{"compound": "Ag3Zn4F12", "space_group": "Im-3", "method": "r²SCAN+rVV10", "volume per atom [Å3/atom]": 12.7}
{"compound": "HP-clinoenstatite MgSiO3", "method": "r²SCAN+U", "volume per atom [Å3/atom]": 10.1, "expt.": "MgSiO3 (Pbca): volume = 10.42 Å³/atom (diffraction)"}
{"compound": "HgAs2", "space_group": "I4122, tetragonal", "method": "r²SCAN+D4", "volume per atom [Å3/atom]": 25.5}
{"compound": "ZrHg3", "space_group": "Pm-3m, cubic", "method": "GGA-PBEsol", "volume per atom [Å3/atom]": 20.7, "expt.": "volume = 20.79 Å³/atom (diffraction)"}
{"compound": "Ag3SiTe4", "space_group": "I-42m, tetragonal", "method": "r²SCAN+rVV10", "volume per atom [Å3/atom]": 29.9}
{"compound": "RbPd3O6", "space_group": "C2/m, monoclinic", "method": "r²SCAN", "volume per atom [Å3/atom]": 16.6}
{"compound": "Hf3ZrN4", "space_group": "P63/mmc, hexagonal", "method": "r²SCAN", "volume per atom [Å3/atom]": 11.7}
{"compound": "T′-La4Ni3O8", "method": "r²SCAN+U", "volume per atom [Å3/atom]": 13.9, "expt.": "volume = 13.72 Å³/atom (diffraction)"}
{"compound": "VFe14Ga", "space_group": "Cmmm", "method": "r²SCAN", "volume per atom [Å3/atom]": 11.9}
{"compound": "Y2(CN2)NBr", "space_group": "Cmmm", "method": "r²SCAN+rVV10", "volume per atom [Å3/atom]": 15.9}
{"compound": "Ti2CoRh", "space_group": "P4/mmm", "method": "r²SCAN", "volume per atom [Å3/atom]": 14.1}
{"compound": "Mg2C", "space_group": "Fm-3m, cubic", "system": "non-spin-polarized", "method": "r²SCAN", "volume per atom [Å3/atom]": 13.3}